ferroelectric TaLiO3 | WC | calculated energy band gap: 3.73 eV; vs measured: optical gap = 4.7 eV (near-stoichiometric ferroelectric TaLiO3, UV-visible-NIR absorption)
Ni2PtPdGe2 [#11], 2 + 2 superlattice | PET-OMat-S (machine-learned potential) | V/N: 13.9 Å³ per atom
PbBa8GeP2 [#123], 1 + 1 superlattice | GGA-PBEsol | bulk elastic modulus: 26 GPa
Cd2Zn2SeTe3 [#160], 4 + 4 superlattice | HSE | strong-absorption edge at α = 10 × 10⁴ cm⁻¹: 2.899 eV | reflectance at 589 nm: 25.21 % | RI at 589 nm: 3.003 | imaginary refractive index (589 nm): 0.191 | RI at 193 nm: 1.782 | imaginary refractive index (193 nm): 2.217